Simulation summary

1. Sc2PdAu (space group P4/mmm), neutral Au-on-Sc antisite, 32-atom cell: HSE06 hybrid DFT electronic DOS in a window of about ±0.4 eV centered on the Fermi energy 0.507 states/eV per atom
2. VMo2WSe8 (space group P3m1), tantalum substituting for molybdenum (site 2 of 2), substitution level 1/6: r2SCAN+rVV10 electronic DOS in a window of about ±0.4 eV centered on the Fermi energy 0.201 states/eV per atom, near-E_F spin polarization -4.62 %, net magnetic moment of the simulation cell (spin only) 2.965 Bohr magnetons, maximum site-projected spin moment 1.100 Bohr magnetons
3. BaZn5 (space group Cmcm), Ga substituting for Zn (site 2 of 3), 1 in 20: r2SCAN meta-GGA electronic DOS in a window of about ±0.4 eV centered on the Fermi energy 0.336 states/eV per atom
4. CdNaK2F6 (space group I4/m), neutral vacant fluorine site (2-fold site), 30 atoms per supercell: r2SCAN+SOC (remark: doubtful: the average over energy may be far from the value at the Fermi level itself, and can even change the other way) electronic DOS in a window of about ±0.4 eV centered on the Fermi energy 0.476 states/eV per atom
5. Cu6CdMg3Si2 (space group P3m1): r2SCAN meta-GGA (remark: doubtful) electronic DOS in a window of about ±0.4 eV centered on the Fermi energy 0.210 states/eV per atom
6. antiperovskite InSc3N, lead substituting for indium, substitution level 1/7: DFT (PBEsol) electronic DOS in a window of about ±0.4 eV centered on the Fermi energy 0.478 states/eV per atom
7. Ag3CrS4 (space group I-42m), bromine substituting for sulfur, substitution level 1/16: r2SCAN meta-GGA electronic DOS in a window of about ±0.4 eV centered on the Fermi energy 0.340 states/eV per atom, near-E_F spin polarization 66.39 %, net magnetic moment of the simulation cell (spin only) 5.01 Bohr magnetons, maximum site-projected spin moment 2.019 Bohr magnetons
8. α-cobalt (space group P63/mmc): DFT (PBEsol) electronic DOS in a window of about ±0.4 eV centered on the Fermi energy 0.989 states/eV per atom, near-E_F spin polarization -45.51 %, maximum site-projected spin moment 1.639 Bohr magnetons [measured: ordered moment 1.71 μB (powder, for Co)]
9. AlTi2 (space group P-62m), neutral vacant titanium site (next to 6 Al and 6 Ti), 36 atoms per supercell: r2SCAN meta-GGA electronic DOS in a window of about ±0.4 eV centered on the Fermi energy 0.847 states/eV per atom
10. Ti5InGa2 (space group I4/mcm), neutral Ti-on-Ga antisite, 32-atom cell: DFT (PBEsol) electronic DOS in a window of about ±0.4 eV centered on the Fermi energy 1.202 states/eV per atom
11. Ga3AlN2P2 (space group Cm): TM electronic DOS in a window of about ±0.4 eV centered on the Fermi energy 0.072 states/eV per atom
12. SnCuAg2Se4 (space group I-4), neutral vacant tin site, 32 atoms per supercell: DFT (PBEsol) electronic DOS in a window of about ±0.4 eV centered on the Fermi energy 0.633 states/eV per atom